First-principles data

Crystal & Space group & Case & Functional & Electron work function [eV] & observed \\
\hline
B2 NiAl & Pm-3m & (110) surface, 6.1 Å film & RPBE & 4.64 & work function = 4.81 eV (CsCl structure (B2), (110) face, photoemission low-energy cutoff) \\